AgNiAl2 (P-6m2)
functional: EAM (force field)
remark: doubtful: it relaxed to a cell whose proportions differ from the given one's by over 8%
second-order elastic constant C44: 25.18 GPa
polycrystalline Poisson's ratio ν (Hill average): 0.358
longitudinal sound speed in the polycrystalline material: 4.963 km s⁻¹
shear sound speed (polycrystalline): 2.334 km s⁻¹
Debye temperature from elastic constants: 314.2 K

GaAs (P63mc), on the lattice of InAs
functional: GFN1-xTB (tight binding)
second-order elastic constant C44: 21.02 GPa
polycrystalline Poisson's ratio ν (Hill average): 0.151
longitudinal sound speed in the polycrystalline material: 3.643 km s⁻¹
shear sound speed (polycrystalline): 2.336 km s⁻¹
Debye temperature from elastic constants: 251.2 K
measured: unstrained GaAs (F-43m): Poisson's ratio 0.25, longitudinal speed of sound 5.24 km/s, transverse speed of sound 3.35 km/s (300 K), Debye temperature 360 K (effective value at 300 K)

wurtzite InAs
functional: PBE+D3(BJ)
remark: doubtful
second-order elastic constant C44: 19.30 GPa
polycrystalline Poisson's ratio ν (Hill average): 0.317
estimated Vickers hardness (empirical correlation): 3.383 GPa
longitudinal sound speed in the polycrystalline material: 3.893 km s⁻¹
shear sound speed (polycrystalline): 2.016 km s⁻¹
Debye temperature from elastic constants: 219.7 K
measured: InAs (F-43m): Poisson's ratio 0.3, Knoop hardness 380 kgf/mm² (25 g load, orientation-dependent), longitudinal speed of sound 4.2 km/s, transverse speed of sound 2.35 km/s; InAs (cubic, F-43m): Debye temperature 248 K (300 K)

Ti2CuAl2 (R3m)
functional: PET-OMat-S (machine-learned potential)
second-order elastic constant C44: 36.03 GPa
polycrystalline Poisson's ratio ν (Hill average): 0.389
longitudinal sound speed in the polycrystalline material: 5.408 km s⁻¹
shear sound speed (polycrystalline): 2.305 km s⁻¹
Debye temperature from elastic constants: 308.4 K

CoZn5O6 (P3m1)
functional: SevenNet-l3i5 (machine-learned potential)
second-order elastic constant C44: 32.48 GPa
polycrystalline Poisson's ratio ν (Hill average): 0.372
longitudinal sound speed in the polycrystalline material: 5.739 km s⁻¹
shear sound speed (polycrystalline): 2.587 km s⁻¹
Debye temperature from elastic constants: 375.2 K

Hg4S2SeTe (R3m)
functional: PET-OMAD-S (machine-learned potential)
second-order elastic constant C44: 11.97 GPa

TiAlSb2 (P-4m2)
functional: SevenNet-l3i5 (machine-learned potential)
second-order elastic constant C44: 13.42 GPa
polycrystalline Poisson's ratio ν (Hill average): 0.409
longitudinal sound speed in the polycrystalline material: 3.755 km s⁻¹
shear sound speed (polycrystalline): 1.471 km s⁻¹
Debye temperature from elastic constants: 158.1 K

PtPdGe (P-62m)
functional: SevenNet-l3i5 (machine-learned potential)
second-order elastic constant C44: 21.37 GPa

Ba2PbZrO6 (P4/mmm)
functional: MACE-MPA-0 (machine-learned potential)
second-order elastic constant C44: 57.91 GPa

Hg2STe (P3m1)
functional: r2SCAN
second-order elastic constant C44: 9.10 GPa
polycrystalline Poisson's ratio ν (Hill average): 0.386
longitudinal sound speed in the polycrystalline material: 2.849 km s⁻¹
shear sound speed (polycrystalline): 1.228 km s⁻¹
Debye temperature from elastic constants: 131.8 K

Au2ScGaSe4 (P-3m1)
functional: SevenNet-0 (machine-learned potential)
second-order elastic constant C44: 2.54 GPa
polycrystalline Poisson's ratio ν (Hill average): 0.404
longitudinal sound speed in the polycrystalline material: 3.202 km s⁻¹
shear sound speed (polycrystalline): 1.285 km s⁻¹
Debye temperature from elastic constants: 145.8 K

Pd3Au3Al2 (R-3m)
functional: MACE-MPA-0 (machine-learned potential)
second-order elastic constant C44: 24.99 GPa

InP (P6_3mc), on the lattice of InAs
functional: PBEsol
second-order elastic constant C44: 24.98 GPa
polycrystalline Poisson's ratio ν (Hill average): 0.187
longitudinal sound speed in the polycrystalline material: 4.235 km s⁻¹
shear sound speed (polycrystalline): 2.627 km s⁻¹
Debye temperature from elastic constants: 283.2 K
measured: unstrained InP (F-43m): Poisson's ratio 0.36, transverse speed of sound 3.08 km/s; unstrained InP (zincblende, F-43m): longitudinal speed of sound 5.13 km/s (300 K), Debye temperature 420 K (273 K, calorimetric)

melilite-type La2Si3N4O3
functional: MACE-MPA-0 (machine-learned potential)
second-order elastic constant C44: 70.74 GPa
polycrystalline Poisson's ratio ν (Hill average): 0.280
longitudinal sound speed in the polycrystalline material: 7.350 km s⁻¹
shear sound speed (polycrystalline): 4.061 km s⁻¹
Debye temperature from elastic constants: 571.7 K

cinnabar CdTe (P3_221), on the lattice of HgTe
functional: PET-MAD-S 1.6+D3(BJ) (machine-learned potential)
remark: doubtful
second-order elastic constant C44: 17.61 GPa
polycrystalline Poisson's ratio ν (Hill average): 0.324
longitudinal sound speed in the polycrystalline material: 3.121 km s⁻¹
shear sound speed (polycrystalline): 1.593 km s⁻¹
Debye temperature from elastic constants: 168.1 K
measured: unstrained CdTe (phase not stated): Debye temperature 158 K (low-temperature limit); unstrained CdTe (zincblende, F-43m): Poisson's ratio 0.41, longitudinal speed of sound 3.4 km/s (300 K), transverse speed of sound 1.7 km/s (300 K)

CoNi3Si2 (P-3m1)
functional: PET-OMat-S (machine-learned potential)
second-order elastic constant C44: 60.52 GPa

face-centered cubic Ru
functional: RPBE
second-order elastic constant C44: 237.1 GPa
polycrystalline Poisson's ratio ν (Hill average): 0.240
longitudinal sound speed in the polycrystalline material: 6.652 km s⁻¹
shear sound speed (polycrystalline): 3.892 km s⁻¹
Debye temperature from elastic constants: 533.2 K
measured: Ru (hcp, P63/mmc): Poisson's ratio 0.25, longitudinal speed of sound 6534 m/s, transverse speed of sound 3740 m/s; Ru (hexagonal, P63/mmc): Debye temperature 600 K

CdCu3S2Se2 (P3m1)
functional: PET-OMAD-S (machine-learned potential)
second-order elastic constant C44: 7.94 GPa

YSc2BN4 (I4/mmm)
functional: PET-OMAD-S (machine-learned potential)
second-order elastic constant C44: 42.45 GPa
polycrystalline Poisson's ratio ν (Hill average): 0.293
longitudinal sound speed in the polycrystalline material: 7.597 km s⁻¹
shear sound speed (polycrystalline): 4.108 km s⁻¹
Debye temperature from elastic constants: 608.9 K

SnPbSi14 (P-42m)
functional: GFN1-xTB (tight binding)
second-order elastic constant C44: 44.61 GPa

B2SbP (P-4m2)
functional: PET-OMat-S (machine-learned potential)
second-order elastic constant C44: 120.5 GPa
polycrystalline Poisson's ratio ν (Hill average): 0.169
estimated Vickers hardness (empirical correlation): 15.21 GPa
longitudinal sound speed in the polycrystalline material: 7.193 km s⁻¹
shear sound speed (polycrystalline): 4.539 km s⁻¹
Debye temperature from elastic constants: 605.7 K

AgNiCu2 (P4mm)
functional: SevenNet-l3i5 (machine-learned potential)
second-order elastic constant C44: 54.72 GPa
polycrystalline Poisson's ratio ν (Hill average): 0.366
longitudinal sound speed in the polycrystalline material: 4.526 km s⁻¹
shear sound speed (polycrystalline): 2.081 km s⁻¹
Debye temperature from elastic constants: 294.5 K

Fe6PtPd (P4/mmm)
functional: PET-OMat-S (machine-learned potential)
second-order elastic constant C44: 69.83 GPa

Mn2RuCoGe2 (P-6m2)
functional: PET-OMat-S (machine-learned potential)
second-order elastic constant C44: 15.48 GPa

Sn3PtS8 (R-3m)
functional: PET-MAD-S 1.6 (machine-learned potential)
second-order elastic constant C44: 27.59 GPa
polycrystalline Poisson's ratio ν (Hill average): 0.243
longitudinal sound speed in the polycrystalline material: 4.207 km s⁻¹
shear sound speed (polycrystalline): 2.452 km s⁻¹
Debye temperature from elastic constants: 284.8 K

NaCdSb (P4/nmm)
functional: PET-OMAD-S (machine-learned potential)
second-order elastic constant C44: 10.72 GPa
polycrystalline Poisson's ratio ν (Hill average): 0.314
longitudinal sound speed in the polycrystalline material: 2.927 km s⁻¹
shear sound speed (polycrystalline): 1.523 km s⁻¹
Debye temperature from elastic constants: 169.2 K
measured: NaCdSb (Pnma): longitudinal speed of sound 2.84 km/s (at room temperature, by ultrasonic echoes), transverse speed of sound 1.564 km/s (ceramic, measured speed of sound)

Mg2Cu3Au (R-3m)
functional: EAM (force field)
remark: doubtful: it relaxed to a cell whose proportions differ from the given one's by over 8%
second-order elastic constant C44: 33.21 GPa

Fe6CoPt (P4/mmm)
functional: SevenNet-l3i5 (machine-learned potential)
second-order elastic constant C44: 96.25 GPa

FeCoPt2 (I-4m2)
functional: EAM (force field)
second-order elastic constant C44: 91.99 GPa
polycrystalline Poisson's ratio ν (Hill average): 0.384
longitudinal sound speed in the polycrystalline material: 4.338 km s⁻¹
shear sound speed (polycrystalline): 1.883 km s⁻¹
Debye temperature from elastic constants: 270.6 K

Ba2RuSnO6 (P4/mmm)
functional: SevenNet-0 (machine-learned potential)
remark: not the ground state
second-order elastic constant C44: 72.03 GPa

Hf2IrAgSn2 (R3m)
functional: PET-OMat-S+D3(BJ) (machine-learned potential)
second-order elastic constant C44: 46.21 GPa
polycrystalline Poisson's ratio ν (Hill average): 0.319
longitudinal sound speed in the polycrystalline material: 4.077 km s⁻¹
shear sound speed (polycrystalline): 2.103 km s⁻¹
Debye temperature from elastic constants: 252.3 K

LiHgAs3O6 (R3)
functional: MACE-MPA-0 (machine-learned potential)
second-order elastic constant C44: 4.99 GPa
polycrystalline Poisson's ratio ν (Hill average): 0.339
longitudinal sound speed in the polycrystalline material: 2.915 km s⁻¹
shear sound speed (polycrystalline): 1.438 km s⁻¹
Debye temperature from elastic constants: 177.9 K